Calculated properties

Hf2Pt2AlSb [Fdd2] by PBEsol -> theoretical max. energy gap near E_F 1.011 eV, theoretical gap between the highest occupied and lowest unoccupied levels 1.011 eV
Rh2O3(II)-type aluminium oxide, H substituting for O (H_O) (site 1 of 2), 1 in every 24 substituted by DSH -> theoretical max. energy gap near E_F 5.506 eV, theoretical gap between the highest occupied and lowest unoccupied levels 2.920 eV, total magnetization of the cell 1 Bohr magnetons, highest spin magnetic moment among all atomic sites 0.129 Bohr magnetons [measured: undoped Al2O3 (phase not stated): band gap = 8.8 eV (approximate)]
Cu2InAlS2Se2 [C2], neutral Cu vacancy (site 1 of 2), 32-atom cell by HSE06 -> theoretical max. energy gap near E_F 1.927 eV, theoretical gap between the highest occupied and lowest unoccupied levels 0.000 eV
tetragonal Mg₂CdZn₂S₅ [I4̄m2], Sb substituting for S (Sb_S) (next to 2 Cd and 2 Mg), 1 in every 25 substituted by PBEsol -> theoretical max. energy gap near E_F 1.119 eV, theoretical gap between the highest occupied and lowest unoccupied levels 0.359 eV
monoclinic CsRbHOCl [Cm], neutral interstitial O (Oᵢ), supercell size: 30 atoms by r2SCAN -> theoretical max. energy gap near E_F 3.463 eV, theoretical gap between the highest occupied and lowest unoccupied levels 3.463 eV
monoclinic K₂CdAsH [P2₁/m] by LMBJ -> theoretical max. energy gap near E_F 2.080 eV, theoretical gap between the highest occupied and lowest unoccupied levels 2.080 eV
CsPbInCl6 [P312] by GW (G₀W₀@r2SCAN) -> theoretical max. energy gap near E_F 6.161 eV, theoretical gap between the highest occupied and lowest unoccupied levels 6.161 eV
cubic TaCoSi [F4̄3m], Nb substituting for Ta (Nb_Ta), 1 in every 8 substituted by r2SCAN+rVV10 -> theoretical max. energy gap near E_F 1.443 eV, theoretical gap between the highest occupied and lowest unoccupied levels 1.443 eV
K2IrF6 [P-3m1] by HSE06 -> theoretical max. energy gap near E_F 2.523 eV, theoretical gap between the highest occupied and lowest unoccupied levels 1.982 eV, highest spin magnetic moment among all atomic sites 0.636 Bohr magnetons
vacancy-ordered double perovskite rubidium hexaiodotellurate [P4/mnc], neutral vacancy on the Rb sublattice (V_Rb), supercell size: 36 atoms by HSE06 -> theoretical max. energy gap near E_F 2.070 eV, theoretical gap between the highest occupied and lowest unoccupied levels 0.000 eV [measured: undoped Rb2TeI6 (P4/mnc): optical gap = 1.46 eV (300 K, diffuse reflectance)]
α-TeO2 [P41212] by HSE06 -> theoretical max. energy gap near E_F 4.164 eV, theoretical gap between the highest occupied and lowest unoccupied levels 4.164 eV [measured: band gap = 3.58 eV (powder, 295 K, diffuse reflectance)]
tetragonal Ga₄SnSb₂Te [I4̄2m], Al substituting for Ga (Al_Ga), 1 in every 16 substituted by r2SCAN -> theoretical max. energy gap near E_F 0.422 eV, theoretical gap between the highest occupied and lowest unoccupied levels 0.422 eV
rhombohedral In₂Ga₂P₃As [R3m], neutral Ga antisite on the In site (Ga_In) (site 2 of 4), supercell size: 48 atoms by HSE06 -> theoretical max. energy gap near E_F 0.970 eV, theoretical gap between the highest occupied and lowest unoccupied levels 0.970 eV
CaCl2 [Pbcn], Bi substituting for Ca, 1 in 8 by LDA -> theoretical max. energy gap near E_F 2.816 eV, theoretical gap between the highest occupied and lowest unoccupied levels 0.371 eV [measured: undoped CaCl2 (Pnnm): band gap = 10.5 eV (single crystal, XPS and quantum yield)]
SrAl2O4 [Ama2] by r2SCAN -> theoretical max. energy gap near E_F 4.514 eV, theoretical gap between the highest occupied and lowest unoccupied levels 4.514 eV [measured: SrAl2O4 (P21): band gap = 6.5 eV]
WN2 [Fd-3m], Ta substituting for W, 1 in 8 by TASK -> theoretical max. energy gap near E_F 1.413 eV, theoretical gap between the highest occupied and lowest unoccupied levels 0.000 eV
tetragonal lead titanium oxide [P4mm], Ag substituting for Ti (Ag_Ti), 1 in every 8 substituted by SCAN+rVV10 (remark: doubtful: the moment doesn't fit the electron count, so bands are partly filled on this k-mesh) -> theoretical max. energy gap near E_F 1.806 eV, theoretical gap between the highest occupied and lowest unoccupied levels 0.000 eV
alpha-vanadia [Pmmn], Ni substituting for vanadium (Ni_V), 1 in every 8 substituted by RS-DDH -> theoretical max. energy gap near E_F 2.565 eV, theoretical gap between the highest occupied and lowest unoccupied levels 2.565 eV, total magnetization of the cell 1 Bohr magnetons, highest spin magnetic moment among all atomic sites 0.941 Bohr magnetons [measured: undoped V2O5 (Pmmn): band gap = 2.17 eV]
orthorhombic InAlB₂N₄ [Pmm2], neutral vacancy on the Al sublattice (V_Al), supercell size: 32 atoms by PBE0-1/3 (remark: doubtful) -> theoretical max. energy gap near E_F 2.817 eV
monoclinic Na₂Te₃Mo₃O₁₆ [C2] by SCAN -> theoretical max. energy gap near E_F 2.952 eV, theoretical gap between the highest occupied and lowest unoccupied levels 2.952 eV [measured: band gap = 2.95 eV]
orthorhombic HfGeSiN₄ [I2₁2₁2₁], neutral vacancy on the Ge sublattice (V_Ge), supercell size: 28 atoms by HSE06 (remark: doubtful: the cell, or its vacuum, may be too small for this result) -> theoretical max. energy gap near E_F 2.363 eV, theoretical gap between the highest occupied and lowest unoccupied levels 1.008 eV, total magnetization of the cell 2 Bohr magnetons, highest spin magnetic moment among all atomic sites 0.540 Bohr magnetons
tetragonal Li₈N₂Te [I4₁md], Se substituting for N (Se_N), 1 in every 8 substituted by HSE06 -> theoretical max. energy gap near E_F 3.175 eV, theoretical gap between the highest occupied and lowest unoccupied levels 0.000 eV
orthorhombic NaAlP₂S₆ [Fdd2], neutral Li in an interstitial position (Liᵢ), supercell size: 40 atoms by r2SCAN -> theoretical max. energy gap near E_F 2.924 eV, theoretical gap between the highest occupied and lowest unoccupied levels 0.000 eV
hexagonal ordered In₀.₂₅Ga₀.₇₅Te [P6₃mc], Al substituting for Ga (Al_Ga) (site 3 of 3), 1 in every 18 substituted by DD-r2SCANH -> theoretical max. energy gap near E_F 1.089 eV, theoretical gap between the highest occupied and lowest unoccupied levels 1.089 eV